Ce4Pt3AuIn2 (Amm2) by DFT (PBEsol) → density ρ 11.53 g/cm³, ⟨d_NN⟩ 2.885 Å, a 3.735 Å, b 10.98 Å, c-axis lattice parameter 11.04 Å, mean distance between the gold site and the 9 closest atoms 3.019 Å
CoAu3 (I4/mmm) by r2SCAN meta-GGA (remark: not the ground state) → formation enthalpy 0.1 eV atom⁻¹
Sr4CaZn (P4/mmm), under biaxial strain of -3.6% in the (001) plane by optPBE-vdW → cell volume per atom 42 Å³ per atom
Ir3Ni2GeSi4 (Amm2) by rMS-RPBEl → DOS within ~0.2 eV of E_F 0.443 states/eV per atom
ordered Hg0.25Zn0.75Se0.75Te0.25 (Imm2) by DFT (PBEsol) → cell volume per atom 25 Å³ per atom
In2O3 (C2/m), under biaxial strain of -3% in the (001) plane by r2SCAN meta-GGA → cell volume per atom 12 Å³ per atom [experimental value: unstrained In2O3 (R-3c): volume 12.61 Å³/atom (diffraction)]
Pd6NiAg (P4/mmm), uniaxial [001] strain of +0.5% by DFT (PBEsol) → a 3.853 Å, c-axis lattice parameter 7.717 Å, density ρ 11.67 g/cm³, ⟨d_NN⟩ 2.683 Å, distance from nickel to the closest atom in its first coordination shell 2.669 Å, longest Ni bond length in the first coordination shell 2.725 Å
CoFe2Se4 (C2/m) by optB88-vdW (remark: doubtful: it includes the strain energy of another functional's geometry) → formation enthalpy -0.3 eV atom⁻¹
Ca2PbBiO6 (R3) by HSE06 hybrid DFT → calculated band gap E_g 0.0 eV
MgMn2SiO6 (R3) by r2SCAN meta-GGA (remark: not the ground state) → harmonic mean of the directional hole effective masses 1.442 m_0, max. atomic spin moment m_s 4.411 μB
BiTeSe3 (P21/m) by LAK → DOS within ~0.2 eV of E_F 0.332 states/eV per atom
MoW2Ge (Ama2), on the lattice of MoCr2Ge by mBEEF → DOS within ~0.2 eV of E_F 0.379 states/eV per atom
AtBr2Cl (Cmc21) by HSE06+D3 (remark: doubtful: it relaxed to a cell whose proportions differ from the given one's by over 8%) → calculated band gap E_g 2.3 eV
Zr4Pt4SnGeSi2 (Pm), +1.2% uniaxial strain along [001] by DFT (PBEsol) → harmonic mean of the directional hole effective masses 0.469 m_0, strain energy 1.581 meV per atom, axial stress under uniaxial loading (tensile positive) 2.168 GPa
CoNiAgCu (Pmm2), uniaxial [001] strain of +0.5% by r2SCAN meta-GGA → cell volume per atom 13 Å³ per atom
AuAgS4 (P2/c), under biaxial strain of +3% in the (001) plane by HSE06 hybrid DFT → calculated band gap E_g 1.3 eV